First-principles data

GGA-PBE gives tetragonal SmVO<sub>4</sub> (space group I4<sub>1</sub>/amd) a shear modulus of 44 GPa and a Young's modulus (Y) of 118 GPa.
r²SCAN predicts that tetragonal CeFeCoP<sub>2</sub> (cerium iron cobalt phosphide) (space group I-4m2) has a shear modulus of 91.1 GPa and a Young's modulus (Y) of 217 GPa.
GGA-PBE gives cubic Cs<sub>2</sub>NaYCl<sub>6</sub> (cesium sodium yttrium chloride) (space group Fm-3m) a volume per atom of 32.4 Å^3/atom. As measured, Cs2NaYCl6 (Fm-3m) has a volume of 30.97 Å³/atom (diffraction).
r²SCAN predicts that monoclinic ScVO<sub>4</sub> (scandium vanadium oxide) (space group P2/c) has a theoretical minimum direct energy gap of 2.37 eV. Experiment gives ScVO4 (I41/amd) an optical gap of 3.49 eV (77 K, lowest band of the luminescence excitation spectrum).